Janus SSeSn in P3m1, atomically thin sheet, 3 layers by HSE06 → computed Eg^dir 1.726 eV
rock-salt SnTe in Fm-3m, (001) surface, 12.6 Å film by HSE06 (remark: doubtful: the k-points may have missed a band edge, or a crossing of bands) → computed Eg^dir 1.001 eV [lab value: bulk SnTe (NaCl type, Fm-3m): band gap = 0.18 eV (at L)]
ZrTiO4 in I-4m2, (100) surface, 3.9 Å film by PBE → computed Eg^dir 3.984 eV [lab value: bulk ZrTiO4 (alloy, Pbcn): band gap = 3.65 eV (diffuse reflectance at room temperature)]
LiGaAsI in R3m, (11-20) surface, 8.3 Å film by HSE06@PBE → computed Eg^dir 2.036 eV
NaLaOSe in R3m, (11-20) surface, 8.0 Å film by r²SCAN → computed Eg^dir 2.863 eV
stishovite (O2Si), (100) surface, 6.3 Å film by HSE06@PBE → computed Eg^dir 6.669 eV [lab value: bulk O2Si (P42/mnm): optical gap = 8.75 eV (single crystal, 290 K, optical absorption threshold)]
tetragonal OSZr, (100) surface, 19.9 Å film by PBE → computed Eg^dir 1.090 eV
ScInO3 in R3c, (11-20) surface, 5.4 Å film by vdW-DF-cx → computed Eg^dir 2.258 eV
AsGa3P2 in I-4m2, (100) surface, 7.8 Å film by HSE06@PBE → computed Eg^dir 2.318 eV
BN in Fmm2, atomically thin sheet, 3 layers by rev-vdW-DF2 → computed Eg^dir 4.156 eV [lab value: BN (hexagonal (layered), P63/mmc): smallest direct gap = 6.42 eV (film, 300 K, photocurrent excitation spectroscopy)]
ferroelectric LiNbO3 in R3c, (11-20) surface, 5.2 Å film by HSE06@PBE → computed Eg^dir 5.402 eV [lab value: bulk LiNbO3 (R3c): smallest direct gap = 3.8 eV (single crystal, optical absorption)]
MgO by HSE06 → computed Eg^dir 6.203 eV [lab value: band gap = 7.8 eV (magnesia)]
Cl6Cs2Ge, film with its surfaces parallel to the (111) planes, about 11 Å thick by HSE06 → computed Eg^dir 3.656 eV
ZnSnPAs in Cc, (010) surface, 4.1 Å film by HSE03 → computed Eg^dir 1.765 eV
AlIn2P3 in Imm2, (100) surface, 8.1 Å film by HSE06@PBE → computed Eg^dir 2.316 eV
HfO2 in P42/nmc, (100) surface, 9.0 Å film by r²SCAN → computed Eg^dir 3.833 eV [lab value: bulk HfO2 (phase not stated): smallest direct gap = 5.9 eV]